| crystal | symmetry | system | functional | result | experiment |
|---|---|---|---|---|---|
| cubic ordered Mg₀.₇₅Cd₀.₂₅Te | P-43m | - | AM05 | volume 34.0 A^3/atom | - |
| tetragonal In₈Bi₃P₅ | I-4m2 | - | DFT (PBEsol) | formation energy from the elements -0.03 eV atom⁻¹ | - |
| trigonal BaSi2 | P-3m1 | at 1 GPa | DFT (r2SCAN) | volume 25.1 A^3/atom | BaSi2 (P-3m1) at ambient pressure: volume = 25.20 Å³/atom (diffraction) |
| rhombohedral RbScIn₂I₆ | R3 | on the lattice of RbYIn2I6 | DFT (PBEsol) | lowest q = 0 optical phonon frequency ν_opt (minus sign if imaginary) 25.25 cm⁻¹; mean high-frequency relative permittivity 4.972; directionally averaged long-wavelength refractive index 2.230 | - |